Simulation summary

When interstitial F in PtO (space group P42/mmc) is calculated with r²SCAN, the interstitial fluorine binding energy is -0.17 eV, the relaxation volume of one F interstitial is 7.8 Å3 and the change in total magnetization of the cell upon insertion of one F atom is 0.00 μ_B. When B4Gd2Hf (space group C2/m, monoclinic) is calculated with r²SCAN, the volume per atom is 14.0 Å³/atom. When Ir4Mg3Ta (space group P4/mmm, tetragonal) is calculated with r²SCAN, the elongation of the crystal's equilibrium form is 1, the flatness of the crystal's equilibrium form is 1.11, the average surface energy of the equilibrium crystal shape is 2.33 J/m^2, the formation energy of a 5-nanometer particle is -0.343 eV/atom and the sphericity of the Wulff shape is 0.95. When zinc-blende magnesium selenide is calculated with evGW0, the calculated bandgap energy is 4.82 eV. In the lab, it shows a band gap of 4.0 eV (zincblende). When a neutral zinc-site vacancy in CdMg2Se4Zn (space group Pmn2_1, orthorhombic) (μ_Zn at the Zn-rich limit) is calculated with r²SCAN, the formation energy is 4.19 eV. We ran r²SCAN on Y3Hf5N8 (space group R-3m) and found that its volume per atom is 12.5 Å³/atom. When the (10-13) surface of Mg2VO3 (space group P-3m1) is calculated with r2SCAN+U (remark: may be polar), the specific surface energy is 1.60 J/m^2. We ran r²SCAN on PdSnTm (space group Pnma, orthorhombic) and found that its enthalpy of formation is -0.96 eV/atom. We ran r²SCAN on Mg2Ag5Sn (space group P4/mmm) and found that its volume per atom is 18.4 Å³/atom. We ran r2SCAN+D4 on tetradymite (Bi14S8Te13) (space group R-3, rhombohedral) and found that its enthalpy of formation is -0.33 eV/atom. When ordered inverse spinel zinc orthotitanate is calculated with r2SCANh, the magnetization M is 0.00 μ_B/atom. When O12WY6 (space group R-3, rhombohedral) is calculated with HSE, the magnetization M is 0.00 μ_B/atom. When Hf2Si4Ti3 (space group P2_1/c, monoclinic) is calculated with r²SCAN, the B_0 is 158 GPa. We ran HSE06+D3 on Br4Pd4Te3 (space group P-1, triclinic) and found that its volume per atom is 25.4 Å³/atom. When a neutral silver-site vacancy in AgIrS2 (space group P2_1/m, monoclinic) is calculated with r²SCAN, the change in net spin moment caused by a single vacancy is 0.00 μ_B. When Co7Ni5 (space group Pmm2, orthorhombic) is calculated with r²SCAN, the B_0 is 218 GPa. When NNd3Zn (space group Pm-3m, cubic) is calculated with r²SCAN (remark: 4f moments left out), the magnetization M is 0.00 μ_B/atom. We ran HSE on copper gallium telluride (CuGaTe2) (space group P-4m2, tetragonal) and found that its enthalpy of formation is -0.42 eV/atom. In experiments on CuGaTe2 (I-42d), the formation enthalpy is -168.2 kJ/mol. When a (110)-oriented NPr3Tl surface (space group Pm-3m, cubic) is calculated with r²SCAN, the WF is 2.33 eV. When X2-scandium oxyorthosilicate (space group C2/c, monoclinic) is calculated with PBE0, the calculated direct gap E_g^dir is 7.23 eV, the ρ_calc is 3.50 g/cc and the energy relative to the most stable decomposition products is 15 meV/atom. Experimentally, it has a density of 3.52 g/cm³ (monoclinic C2/c, single crystal). We ran derived from HSE06, and from the study of self-trapping (r2SCAN, with the carrier's self-interaction removed), with any spin-orbit correction on Cl6Pb2Sr (space group Pnma, orthorhombic) and found that its calculated energy gap, corrected for any spin-orbit coupling, minus the depth of the self-trapped electron state below the CBM is 1.79 eV. We ran r²SCAN on Mg2Ni8PdPr (space group R-3m, rhombohedral) and found that its volume per atom is 13.9 Å³/atom. When Ag8ScAs7Se16 (space group P-1) is calculated with r2SCANh, the calculated bandgap energy is 1.04 eV. When AlTe2Tl (space group I4/mcm, tetragonal) is calculated with HSE, the calculated bandgap energy is 1.09 eV. We ran r²SCAN on a (103)-oriented Ag5Cu surface (space group P4/mmm, tetragonal) and found that its WF is 4.45 eV. When AgInTe3Zn (space group Cm, monoclinic) is calculated with r²SCAN, the shear modulus G is 17 GPa and the Young's modulus is 45 GPa. When BPdRh (space group P2_1/m, monoclinic) is calculated with r2SCAN+rVV10, the volume per atom is 12.0 Å³/atom. We ran r²SCAN on Co3Ge2Mn (space group P-3m1, trigonal) and found that its transport spin polarization (negative if minority spins dominate) is 87 %, its min. plasma freq. over all directions is 3.98 eV, its largest principal plasma frequency is 4.74 eV, its resistivity scaling figure of merit ρ_0 × λ is 14.3 10⁻¹⁶ Ω m², its best-axis resistivity scaling figure of merit ρ_0 × λ is 12.7 10⁻¹⁶ Ω m² and its product of bulk resistivity and mean free path along the least favourable axis is 18.9 10⁻¹⁶ Ω m². We ran r²SCAN on CTa2Zn (space group P6_3/mmc, hexagonal) and found that its B_0 is 197 GPa. When a neutral carbon-site vacancy in B2C2Mo3Ta (space group Amm2, orthorhombic) is calculated with r²SCAN, the change in net spin moment caused by a single vacancy is 0.00 μ_B. When ThTaN3 (space group Pnma) is calculated with HSE, the calculated direct gap E_g^dir is 1.53 eV. When B5CoO10Y (space group P2_1/c, monoclinic) is calculated with r2SCAN+U, the volume per atom is 8.9 Å³/atom. In the lab, it shows a volume of 8.93 Å³/atom (diffraction).